Computed values

| Formula | Symmetry | System | measured | Functional | Remark | Result |
|---|---|---|---|---|---|---|
| diruthenium phosphide (Ru2P) | No. 189 | - | - | SevenNet-l3i5 (machine-learned potential) | - | polycrystalline shear modulus in the Voigt-Reuss-Hill approximation 28.73 GPa; Young's modulus E in the Hill approximation 83.04 GPa; single-crystal elastic constant C11 307.0 GPa; single-crystal elastic constant C12 287.9 GPa; single-crystal elastic constant C13 200.6 GPa; single-crystal elastic constant C33 298.9 GPa |
| Co2IrPdSi8 | No. 123 | - | - | MACE-MPA-0 (machine-learned potential) | - | polycrystalline shear modulus in the Voigt-Reuss-Hill approximation 37.63 GPa; Young's modulus E in the Hill approximation 104.7 GPa; single-crystal elastic constant C11 226.7 GPa; single-crystal elastic constant C12 106.2 GPa; single-crystal elastic constant C13 147.2 GPa; single-crystal elastic constant C33 198.1 GPa |
| Ge3As4 | P-43m | - | - | PBEsol | - | polycrystalline shear modulus in the Voigt-Reuss-Hill approximation 31.56 GPa; Young's modulus E in the Hill approximation 79.73 GPa; single-crystal elastic constant C11 87.66 GPa; single-crystal elastic constant C12 40.42 GPa; single-crystal elastic constant C44 38.31 GPa; ν_H 0.263 |
| MgO8SiTa2 | No. 3 | - | - | MACE-MPA-0 (machine-learned potential) | - | polycrystalline shear modulus in the Voigt-Reuss-Hill approximation 90.50 GPa; Young's modulus E in the Hill approximation 233.6 GPa; ν_H 0.290; longitudinal wave velocity of the polycrystalline aggregate 6.527 km s⁻¹; polycrystalline transverse sound velocity 3.547 km s⁻¹; Debye temperature from elastic wave velocities 539.2 K |
| wurtzite indium phosphide | No. 186 | - | InP (F-43m): shear modulus = 33 GPa, Young's modulus = 89 GPa | GFN1-xTB (tight binding) | - | polycrystalline shear modulus in the Voigt-Reuss-Hill approximation 25.05 GPa; Young's modulus E in the Hill approximation 66.90 GPa; single-crystal elastic constant C11 102.3 GPa; single-crystal elastic constant C12 53.14 GPa; single-crystal elastic constant C13 43.19 GPa; single-crystal elastic constant C33 126.7 GPa |
| CuPt-ordered InAs0.5Sb0.5 | - | - | - | PET-MAD-S 1.6 (machine-learned potential) | - | polycrystalline shear modulus in the Voigt-Reuss-Hill approximation 21.45 GPa; Young's modulus E in the Hill approximation 56.07 GPa; single-crystal elastic constant C11 80.40 GPa; single-crystal elastic constant C12 33.08 GPa; single-crystal elastic constant C13 29.96 GPa; single-crystal elastic constant C33 89.19 GPa |
| beta1-NiZn | P4/mmm | - | - | PET-OMat-S (machine-learned potential) | - | polycrystalline shear modulus in the Voigt-Reuss-Hill approximation 60.58 GPa; Young's modulus E in the Hill approximation 160.0 GPa; single-crystal elastic constant C11 223.1 GPa; single-crystal elastic constant C12 89.62 GPa; single-crystal elastic constant C13 136.0 GPa; single-crystal elastic constant C33 170.4 GPa |
| AlGa2Sb3 | No. 20 | - | - | PBEsol | - | polycrystalline shear modulus in the Voigt-Reuss-Hill approximation 30.55 GPa; Young's modulus E in the Hill approximation 76.76 GPa; ν_H 0.257; empirically predicted hardness H_V 4.612 GPa; longitudinal wave velocity of the polycrystalline aggregate 4.269 km s⁻¹ |
| Ga3N8V3 | No. 174 | - | - | PET-OMAD-S (machine-learned potential) | - | polycrystalline shear modulus in the Voigt-Reuss-Hill approximation 41.38 GPa; Young's modulus E in the Hill approximation 114.1 GPa; single-crystal elastic constant C11 208.5 GPa; single-crystal elastic constant C12 135.8 GPa; single-crystal elastic constant C13 113.4 GPa; single-crystal elastic constant C33 276.7 GPa |
| AlGe2V | No. 160 | - | - | PET-MAD-S 1.6 (machine-learned potential) | - | polycrystalline shear modulus in the Voigt-Reuss-Hill approximation 10.54 GPa; Young's modulus E in the Hill approximation 30.00 GPa; single-crystal elastic constant C11 101.9 GPa; single-crystal elastic constant C12 82.51 GPa; single-crystal elastic constant C13 29.42 GPa; single-crystal elastic constant C33 109.0 GPa |
| MnFeNi2 | Pmmm | - | - | MACE-MPA-0 (machine-learned potential) | - | polycrystalline shear modulus in the Voigt-Reuss-Hill approximation 88.96 GPa; Young's modulus E in the Hill approximation 223.6 GPa; ω_max(Γ) of the simulation cell 271.9 1/cm; ν_H 0.257; longitudinal wave velocity of the polycrystalline aggregate 5.762 km s⁻¹; polycrystalline transverse sound velocity 3.297 km s⁻¹ |
| potassium tetrafluoroargentate(II) (K2AgF4) | No. 139 | - | - | PET-MAD-S 1.6 (machine-learned potential) | - | polycrystalline shear modulus in the Voigt-Reuss-Hill approximation 15.66 GPa; Young's modulus E in the Hill approximation 42.08 GPa; single-crystal elastic constant C11 70.98 GPa; single-crystal elastic constant C12 21.41 GPa; single-crystal elastic constant C13 35.96 GPa; single-crystal elastic constant C33 80.64 GPa |
| ScAl3O6 | R3 | - | - | rigid-ion Morse (force field) | - | polycrystalline shear modulus in the Voigt-Reuss-Hill approximation 111.8 GPa; Young's modulus E in the Hill approximation 291.7 GPa; single-crystal elastic constant C11 441.9 GPa; single-crystal elastic constant C12 183.0 GPa; single-crystal elastic constant C13 145.0 GPa; single-crystal elastic constant C33 413.8 GPa |
| Ag2CuMn | No. 123 | - | - | MACE-MPA-0 (machine-learned potential) | not the ground state | polycrystalline shear modulus in the Voigt-Reuss-Hill approximation 29.92 GPa; Young's modulus E in the Hill approximation 81.39 GPa; single-crystal elastic constant C11 127.1 GPa; single-crystal elastic constant C12 66.42 GPa; single-crystal elastic constant C13 94.71 GPa; single-crystal elastic constant C33 112.0 GPa |
| AlVS4 | I-4 | - | - | PET-OMat-S (machine-learned potential) | - | polycrystalline shear modulus in the Voigt-Reuss-Hill approximation 11.06 GPa; Young's modulus E in the Hill approximation 26.35 GPa; single-crystal elastic constant C11 25.71 GPa; single-crystal elastic constant C12 0.97 GPa; single-crystal elastic constant C13 11.56 GPa; single-crystal elastic constant C33 37.62 GPa |
| Al4CuNi | No. 123 | - | - | MACE-MPA-0 (machine-learned potential) | - | polycrystalline shear modulus in the Voigt-Reuss-Hill approximation 51.27 GPa; Young's modulus E in the Hill approximation 132.1 GPa; single-crystal elastic constant C11 196.8 GPa; single-crystal elastic constant C12 38.39 GPa; single-crystal elastic constant C13 67.08 GPa; single-crystal elastic constant C33 200.4 GPa |
| Ga4TeSeS2 | P3m1 | - | - | PET-OMat-S+D3(BJ) (machine-learned potential) | - | polycrystalline shear modulus in the Voigt-Reuss-Hill approximation 19.52 GPa; Young's modulus E in the Hill approximation 48.42 GPa; single-crystal elastic constant C11 89.17 GPa; single-crystal elastic constant C12 23.88 GPa; single-crystal elastic constant C13 11.16 GPa; single-crystal elastic constant C33 37.70 GPa |
| C2Hf5N4Ti | No. 164 | - | - | MACE-MPA-0 (machine-learned potential) | - | polycrystalline shear modulus in the Voigt-Reuss-Hill approximation 159.5 GPa; Young's modulus E in the Hill approximation 399.1 GPa; single-crystal elastic constant C11 478.1 GPa; single-crystal elastic constant C12 157.8 GPa; single-crystal elastic constant C13 173.2 GPa; single-crystal elastic constant C33 443.6 GPa |
| AlC2CuMn6 | No. 123 | - | - | PET-OMat-S (machine-learned potential) | - | polycrystalline shear modulus in the Voigt-Reuss-Hill approximation 75.91 GPa; Young's modulus E in the Hill approximation 190.8 GPa; single-crystal elastic constant C11 285.3 GPa; single-crystal elastic constant C12 60.24 GPa; single-crystal elastic constant C13 59.42 GPa; single-crystal elastic constant C33 248.7 GPa |
| AsGa3P2 | No. 44 | - | - | GFN1-xTB (tight binding) | - | polycrystalline shear modulus in the Voigt-Reuss-Hill approximation 35.93 GPa; Young's modulus E in the Hill approximation 91.01 GPa |
| copper indium telluride (CuInTe2) | No. 156 | - | CuInTe2 (chalcopyrite, I-42d): Young's modulus = 64 GPa (ultrasound) | PET-MAD-S 1.6 (machine-learned potential) | - | polycrystalline shear modulus in the Voigt-Reuss-Hill approximation 17.14 GPa; Young's modulus E in the Hill approximation 45.65 GPa; single-crystal elastic constant C11 72.22 GPa; single-crystal elastic constant C12 35.89 GPa; single-crystal elastic constant C13 25.14 GPa; single-crystal elastic constant C33 90.52 GPa |
| Hf3N8Si3 | No. 174 | - | - | PET-MAD-S 1.6+D3(BJ) (machine-learned potential) | - | polycrystalline shear modulus in the Voigt-Reuss-Hill approximation 47.15 GPa; Young's modulus E in the Hill approximation 127.4 GPa; single-crystal elastic constant C11 198.7 GPa; single-crystal elastic constant C12 131.2 GPa; single-crystal elastic constant C13 76.59 GPa; single-crystal elastic constant C33 328.0 GPa |
| AlCl6Cs2Na | No. 225 | - | - | PET-OMat-S+D3(BJ) (machine-learned potential) | - | polycrystalline shear modulus in the Voigt-Reuss-Hill approximation 14.29 GPa; Young's modulus E in the Hill approximation 35.84 GPa; single-crystal elastic constant C11 43.03 GPa; single-crystal elastic constant C12 14.89 GPa; single-crystal elastic constant C44 14.44 GPa; ν_H 0.254 |
| Sn3Si5 | P-43m | - | - | GFN1-xTB (tight binding) | - | polycrystalline shear modulus in the Voigt-Reuss-Hill approximation 25.78 GPa; Young's modulus E in the Hill approximation 69.16 GPa; single-crystal elastic constant C11 100.2 GPa; single-crystal elastic constant C12 59.02 GPa; single-crystal elastic constant C44 29.99 GPa |
| InNaO | No. 123 | - | - | MACE-MPA-0 (machine-learned potential) | - | polycrystalline shear modulus in the Voigt-Reuss-Hill approximation 37.92 GPa; Young's modulus E in the Hill approximation 94.36 GPa; ω_max(Γ) of the simulation cell 376.1 1/cm |
| beta-silicon nitride | - | - | shear modulus = 123 GPa (β), Young's modulus = 310 GPa (ceramic, hot-pressed, >95% Si3N4), C11 = 438 GPa (β, gas-pressure sintered polycrystal, single-crystal constants derived from X-ray elastic constants via Kröner model, X-ray diffraction), C12 = 195 GPa (β, single crystal), C13 = 127 GPa (single crystal, Brillouin scattering) | PBE | - | polycrystalline shear modulus in the Voigt-Reuss-Hill approximation 119.8 GPa; Young's modulus E in the Hill approximation 307.0 GPa; single-crystal elastic constant C11 401.1 GPa; single-crystal elastic constant C12 181.0 GPa; single-crystal elastic constant C13 105.2 GPa |
| InMo3S3 | No. 176 | - | - | LDA | - | polycrystalline shear modulus in the Voigt-Reuss-Hill approximation 27.58 GPa; Young's modulus E in the Hill approximation 69.45 GPa; single-crystal elastic constant C11 41.33 GPa; single-crystal elastic constant C12 18.50 GPa; single-crystal elastic constant C13 34.43 GPa; single-crystal elastic constant C33 339.2 GPa |
| Bi4BrO4Sb | No. 12 | - | - | MACE-MPA-0 (machine-learned potential) | - | polycrystalline shear modulus in the Voigt-Reuss-Hill approximation 27.55 GPa; Young's modulus E in the Hill approximation 72.71 GPa |
| ordered Hf0.5Ti0.5Si2 | No. 22 | - | - | PET-OMat-S (machine-learned potential) | - | polycrystalline shear modulus in the Voigt-Reuss-Hill approximation 91.49 GPa; Young's modulus E in the Hill approximation 223.6 GPa |
| rubidium chloride (RbCl) | No. 225 | cell parameters taken from KCl | unstrained RbCl (cubic, Fm-3m): Young's modulus = 21 GPa (polycrystal, 293 K); unstrained RbCl (rock salt, Fm-3m): shear modulus = 7.75 GPa (298 K, Hill average of single-crystal elastic constants, ultrasonic pulse) | PBEsol | - | polycrystalline shear modulus in the Voigt-Reuss-Hill approximation 10.08 GPa; Young's modulus E in the Hill approximation 27.56 GPa; single-crystal elastic constant C11 84.60 GPa; single-crystal elastic constant C12 9.65 GPa; single-crystal elastic constant C44 2.35 GPa |
| Au | Cmcm | - | Au (Fm-3m): Young's modulus = 74.5 GPa (electrodeposit); Au (fcc, Fm-3m): shear modulus = 28 GPa (polycrystal); Au (phase not stated): Poisson's ratio = 0.42 (form not known), longitudinal speed of sound = 3.24 km/s (plate (bulk) velocity), transverse speed of sound = 1200 m/s (from measured elastic properties) | EAM (force field) | doubtful | polycrystalline shear modulus in the Voigt-Reuss-Hill approximation 29.52 GPa; Young's modulus E in the Hill approximation 83.68 GPa; ΔE vs. FCC 9.53 meV per atom; ν_H 0.417; longitudinal wave velocity of the polycrystalline aggregate 3.272 km s⁻¹; polycrystalline transverse sound velocity 1.232 km s⁻¹ |
| ordered Cd0.8Zn0.2Te | No. 8 | - | - | MACE-MPA-0 (machine-learned potential) | - | polycrystalline shear modulus in the Voigt-Reuss-Hill approximation 13.30 GPa; Young's modulus E in the Hill approximation 35.48 GPa |